| Compound | Space group | Case | Functional | Remark | Result | expt. |
|---|---|---|---|---|---|---|
| MgCdZnO3 | Imm2 | - | PET-MAD-S 1.6 (machine-learned potential) | - | bulk modulus 124 GPa | - |
| chalcopyrite ZnSiAs2 | - | under an applied pressure of 2 GPa | HSE06 | - | volume 21.1 Å³/atom | - |
| NbGaO4 | F-43m | - | PBEsol | - | shear modulus (Hill average) 17.14 GPa; Young's modulus (Hill average) 48.39 GPa; elastic constant C11 105.4 GPa; elastic constant C12 84.15 GPa; elastic constant C44 23.60 GPa | - |
| K2TlAsF6 | R3 | - | PBEsol | - | lowest optical phonon at the zone centre (negative if imaginary) 61.80 cm⁻¹; mean electronic relative permittivity 2.674; long-wavelength refractive index (mean over directions) 1.635; birefringence (extraordinary less ordinary index) -0.029 | - |
| Cs4Ba3SrBi4 | I-42m | - | r²SCAN | - | highest zone-centre vibration of the computed cell 117.8 cm⁻¹; energy of mixing from CsSrBi and CsBaBi in the P4/nmm structure 2.913 meV/atom | - |
| Cr2MnS4 | P-1 | - | HSEsol | doubtful | mean electron mass 0.78 m_e | - |
| YScN2 | P4mm | - | HSE06 | - | calculated band gap 1.00 eV | - |
| K2PtS2 | Immm | - | OFR2 | - | volume 23.5 Å³/atom | volume = 23.82 Å³/atom (diffraction) |
| Ta2O5 | Pmmn | (100) in-plane biaxial strain of +1.6%, no out-of-plane cell relaxation | r2SCAN+rVV10 | - | energy relative to the unstrained cell 10.43 meV/atom; mean in-plane stress, positive in tension 7.179 GPa | - |
| SnZnCu2S3Se | P1 | - | AM05 | doubtful: the gap is so narrow that the bands may be crossed or inverted | calculated smallest direct gap 0.135 eV | - |
| Zn3HgW2O8 | P1 | - | PBEsol | - | volume 13.8 Å³/atom | - |
| CsCl-type CoSi | Pm-3m | +1% uniaxial strain along [001] | PBEsol+SOC | - | density of states within about 0.2 eV of the Fermi level 0.875 states/eV per atom; largest spin moment on one atom 0.464 μB; largest orbital moment on one atom, in size 0.013 μB | - |